DFT results

TiCoPtAl in I-4m2 by EAM (force field) (remark: doubtful: it relaxed to a cell whose proportions differ from the given one's by over 8%) → cell volume per atom 14.7 A^3/atom
tetragonal Ba₃PtO₄ in No. 139 by HSE06 hybrid DFT → cell volume per atom 18.1 A^3/atom
trigonal Hg₂Zn₂S₃Te in No. 156 by r2SCAN meta-GGA → cell volume per atom 24.7 A^3/atom
trigonal SrMn₂Sb₂ in No. 164 by HSE06 hybrid DFT (remark: not the ground state; doubtful: it relaxed to a cell whose proportions differ from the given one's by over 8%) → cell volume per atom 29.6 A^3/atom
KNS3 in R3m by HSE06 hybrid DFT → cell volume per atom 27.2 A^3/atom
tetragonal Ti₂Ni in No. 139, (001) biaxial strain, ε = +2.4% by HISS → cell volume per atom 14.5 A^3/atom [lab value: unstrained Ti2Ni (Fd-3m): volume 15.11 Å³/atom (diffraction)]
monoclinic CdHg₃O₄ in No. 6, (010) biaxial strain, ε = +2% by HSE06+D3(BJ) → cell volume per atom 15.5 A^3/atom
trigonal ZrTa₃Al₂C₂ in No. 156 by DFT (PBEsol) → cell volume per atom 14.7 A^3/atom
open-framework Si (Si24) in Cmcm, +1% biaxial strain in the (010) plane by GFN1-xTB (tight binding) → cell volume per atom 24.1 A^3/atom [lab value: unstrained Si (Fd-3m): volume 20.02 Å³/atom (298 K, diffraction)]
L12 TaCo₃ by DFT-LDA → cell volume per atom 11.3 A^3/atom [lab value: volume 12.36 Å³/atom (diffraction)]
cubic Mg₄LaY in No. 216 by PET-OMAD-S (machine-learned potential) → cell volume per atom 26.3 A^3/atom
orthorhombic Mg₅STe₄ in No. 44 by PET-OMAD-S (machine-learned potential) → cell volume per atom 30.8 A^3/atom
BaO4Br2 in Ccce by MACE-MPA-0+D3(BJ) (machine-learned potential) → cell volume per atom 20.6 A^3/atom
tetragonal LiNa₃I₄ in No. 121 by PET-MAD-S 1.6 (machine-learned potential) → cell volume per atom 40.5 A^3/atom
tetragonal Mg₂Cd₃Te₅ in No. 119, [100] axis strained uniaxially by +0.8% by DFT (PBEsol) → cell volume per atom 33.9 A^3/atom
rhombohedral Ta₂MoN₃ in No. 155, [0001] axis strained uniaxially by -1% by rev-vdW-DF2 → cell volume per atom 10.5 A^3/atom